Computed values

* SrTe2 [Pnma], Se substituting for Te (8-fold site), 6.25% Se: hybrid DFT (HSE06) computed widest gap near the Fermi level 0.849 eV, computed gap between filled and empty levels 0.849 eV
* BiN9 [P-1], neutral Bi vacancy, 40-atom cell: HSE06+D3(BJ) computed widest gap near the Fermi level 2.196 eV, computed gap between filled and empty levels 0.647 eV, net spin moment of the cell 3 μB, largest spin moment on one atom 0.241 μB
* Na3LiI4 [Cmmm, no. 65]: DFT-PBEsol computed widest gap near the Fermi level 3.690 eV, computed gap between filled and empty levels 3.690 eV
* Mg3Cd3S2Se4 [P3m1, no. 156], point defect Se_S^× (next to 4 Mg), 36-atom cell: hybrid DFT (HSE06) computed widest gap near the Fermi level 2.090 eV, computed gap between filled and empty levels 2.090 eV
* Ba5In4S7Te4 [Imm2, no. 44], point defect Sr_Ba (site 1 of 3), 10% Sr: DD-RSH-CAM+SOC computed widest gap near the Fermi level 2.317 eV, computed gap between filled and empty levels 2.317 eV; vs experimental value: undoped Ba5In4S7Te4 (Imm2): band gap 2.13 eV (optical absorption edge)
* TiWO5 [Pmm2]: DFT (r2SCAN) computed widest gap near the Fermi level 0.615 eV, computed gap between filled and empty levels 0.615 eV
* YSc4Al3N8 [R3m, no. 160], point defect As_N (site 7 of 8), 3.12% As: GW (G₀W₀@r2SCAN) computed widest gap near the Fermi level 0.901 eV, computed gap between filled and empty levels 0.901 eV
* Ge2Sb2SeTe4 [Cm, no. 8], point defect Cd_Sb (next to 2 Se and 4 Te), 1 in 8: hybrid DFT (HSE06) (remark: doubtful) computed widest gap near the Fermi level 0.276 eV, computed gap between filled and empty levels 0.000 eV; vs experimental value: Ge2Sb2SeTe4 (alloy, R-3m): band gap 0.59 eV (film, FTIR reflectance and ellipsometry)